Benchmark for tetragonal AgInSe2

Melting point: calculated: r²SCAN 1022 K | lab: 780 °C, or 1053 K; 1046 K; 1055 K (chalcopyrite); 775 °C, or 1048 K (chalcopyrite)
Longitudinal speed of sound: calculated: PBE 3.406 km/s; PET-OMAD-S (machine-learned potential) 3.461 km/s; LDA 3.689 km/s; r2SCAN+D3(BJ) 3.514 km/s; r2SCAN+rVV10 3.5 km/s; PBEsol 3.555 km/s; SOGGA 3.565 km/s; r²SCAN 3.508 km/s | lab: 3.296 km/s (tetragonal chalcopyrite, ceramic, ultrasonic resonance interference)
Band gap: calculated: LDA 0.00 eV; r²SCAN 0.38 eV; HSE06 0.93 eV; rVV10 0.00 eV; GW (G0W0@HSE06) 0.99 eV; MS-B86bl 0.20 eV; PBE 0.00 eV; mBJ 0.90 eV; PBE0 1.57 eV; PBEsol 0.00 eV; ωB97X 4.78 eV; an optimally tuned hybrid with spin-orbit coupling 1.15 eV; PBE+D4 0.00 eV; TM 0.18 eV | lab: 1.24 eV (chalcopyrite, 300 K); 1.18 eV
Volume: calculated: optB86b-vdW 28.15 Å³/atom; r2SCAN+D3(BJ)-ATM 27.72 Å³/atom; r²SCAN 28.07 Å³/atom; vdW-DF-cx 27.66 Å³/atom; PBE+D4 27.95 Å³/atom; LDA 26.68 Å³/atom; PET-OMAD-S (machine-learned potential) 27.31 Å³/atom; BLYP 30.94 Å³/atom; TM 27.59 Å³/atom; HSE06 28.27 Å³/atom; PBE0 28.22 Å³/atom; GAM 30.94 Å³/atom; PBE 28.95 Å³/atom; PBEsol 27.29 Å³/atom | lab: 27.00 Å³/atom (diffraction)
Cohesive energy: calculated: r²SCAN 3.12 eV/atom; the RPA on formation and cohesion (on r2SCAN's orbitals) 2.99 eV/atom; r2SCAN+rVV10 3.3 eV/atom; PBE 2.94 eV/atom | lab: 3.122 eV per atom (mass spectrometry)
Lattice constant c: calculated: r²SCAN 11.87 Å; vdW-DF2 12.34 Å; HSE06 11.89 Å; r2SCAN+D4 11.81 Å; LDA 11.77 Å; RPBE 12.21 Å; PBE 12.07 Å; rVV10 12.07 Å; PBE0 11.88 Å; optB88-vdW 11.98 Å; PBE+D3 11.88 Å; revTPSS 11.89 Å; r2SCAN+D3 11.78 Å; PBEsol 11.88 Å | lab: 11.64 Å (diffraction); 11.67 Å (chalcopyrite); 11.712 Å (chalcopyrite)
Bulk modulus: calculated: r2SCAN+rVV10 54 GPa; r2SCAN+D3(BJ) 53.68 GPa; PET-OMAD-S (machine-learned potential) 51.1 GPa; LDA 59.76 GPa; PBEsol 54.05 GPa; PBE 44.68 GPa; r²SCAN 51 GPa; SOGGA 55.85 GPa | lab: 42 GPa (chalcopyrite)
Highest zone-center phonon (calculated without LO-TO splitting): calculated: PBE 191.4 cm⁻¹; LDA 211.4 cm⁻¹; GAM 176.6 cm⁻¹; r2SCAN+D4 210.9 cm⁻¹; PET-OMAD-S (machine-learned potential) 201.6 cm⁻¹; MACE-MPA-0+D3(BJ) (machine-learned potential) 204.2 cm⁻¹; PBE+D4 206 cm⁻¹; PET-MAD-S 1.6 (machine-learned potential) 202.5 cm⁻¹; WC 207 cm⁻¹; PBEsol 203.1 cm⁻¹; r²SCAN 206.9 cm⁻¹; r2SCAN+rVV10 212 cm⁻¹; MACE-MPA-0 (machine-learned potential) 188.9 cm⁻¹; HSE06 208.9 cm⁻¹ | lab: 219 cm⁻¹ (single crystal, polarised far-infrared reflectivity at room temperature)